Calculated properties

Task: estimate the PET-MAD-S 1.6 (machine-learned potential) result for monoclinic C$_{2}$Cr$_{3}$MoNb [Cm].
Answer: V/N 10.8 Å³/atom

Task: estimate the r²SCAN result for CaCoAgSi2 [I-4m2].
Answer: V/N 17.1 Å³/atom

Task: estimate the PET-OMat-S (machine-learned potential) result for trigonal C$_{5}$Ge$_{3}$Sn$_{4}$ [P3m1].
Answer: V/N 16.9 Å³/atom

Q: What does SevenNet-l3i5 (machine-learned potential) give for rhombohedral Cd$_{2}$S$_{3}$TeZn$_{2}$ [R3m]?
A: The V/N is 25.2 Å³/atom.

Task: estimate the AM05 result for cubic CoCu$_{3}$ [Pm$\bar{3}$m] (ferromagnetic alignment).
Answer: V/N 11.1 Å³/atom

Q: What does r²SCAN give for tetragonal BiGaHf$_{2}$Pt$_{2}$ [P$\bar{4}$m2]?
A: The V/N is 20.9 Å³/atom.

Q: What does PET-OMAD-S (machine-learned potential) give for hexagonal AsCsNaRb [P6$_{3}$mc] (under 2 GPa pressure)?
A: The V/N is 32.8 Å³/atom.

Q: What does PET-MAD-S 1.6+D3(BJ) (machine-learned potential) give for monoclinic Mo$_{3}$S$_{4}$Se$_{2}$ [Cm] (under 2 GPa pressure)?
A: The V/N is 17.9 Å³/atom.

Q: What does r²SCAN give for orthorhombic GaIn$_{3}$P$_{4}$ [Amm2] (+0.75% (001) biaxial strain)?
A: The V/N is 24.5 Å³/atom.

Task: estimate the BEEF-vdW result for HfGeO4 [Cmmm].
Answer: V/N 11.3 Å³/atom
As measured, HfGeO4 (I41/a) has a volume of 10.34 Å³/atom (diffraction).

Task: estimate the TM result for orthorhombic Cd$_{2}$Hg$_{2}$S$_{3}$Te [Pmmm].
Answer: V/N 22.2 Å³/atom

Task: estimate the r²SCAN result for orthorhombic AlAsGa$_{6}$Sb$_{6}$ [Imm2].
Answer: V/N 27.9 Å³/atom